Simulation summary

## ordered In0.5Ga0.5N in Pmc2_1, -1.5% uniaxial strain along [001]
GFN1-xTB (tight binding) results
cell volume per atom: 14.8 Å^3/atom

## SiC in P6_3/mmc
DFT (r2SCAN) results
cell volume per atom: 8.3 Å^3/atom
lab value: SiC (24-layer polytype, R3m): volume = 10.37 Å³/atom (diffraction)